Crystal; Space group; System; Method; Atomic volume [Å³ per atom]; expt.
CoPtNi2; P2/m; -; EAM (force field); 11.6; -
Na3OI; Pm-3m; -; RPBE; 22.7; -
fluorite CeO2; -; -; MACE-MPA-0+D3(BJ) (machine-learned potential); 13.3; volume = 13.19 Å³/atom (295 K, diffraction)
ReNiSb; F-43m; -; RPBE; 17.5; -
InGa2AlSb4; R3m; +3% equibiaxial strain in (0001); r2SCAN; 32.0; -
NaLiClI; R3m; at 2 GPa; LDA; 21.4; -
β-Li3VO4; -; -; r2SCAN; 10.5; volume = 10.65 Å³/atom (diffraction)
Ru7Si4; P-6m2; -; rSCAN; 14.1; -
CoPdGe2; Pmn21; uniaxial [100] strain of +3%; PW91; 15.1; -
K2SeBr6; Fm-3m; -; PBEsol; 30.8; volume = 30.91 Å³/atom (diffraction)
AgCu4NiSn2; Pm; +0.8% biaxial strain in the (010) plane; MACE-MPA-0 (machine-learned potential); 15.1; -
Ge5Si3; P3m1; -; GFN1-xTB (tight binding); 23.4; -